Simulation summary

Compound & Space group & System & Theory & Remark & Result & measured \\
\hline
InGaP2 & P3m1 & - & PET-MAD-S 1.6+D3(BJ) (machine-learned potential) & - & volume 22.6 Å³/atom & - \\
rock salt TaC & - & -1.5% axial strain in the [001] direction & revPBE & - & volume 11.2 Å³/atom & unstrained TaC (Fm-3m): volume 11.04 Å³/atom (diffraction) \\
ZrTiO4 & P2/c & - & rigid-ion Morse (force field) & - & volume 12.8 Å³/atom & - \\
Sr2Pd2Zn & C2/c & - & MACE-MPA-0 (machine-learned potential) & without LO-TO splitting & top optical phonon 158 cm-1 & - \\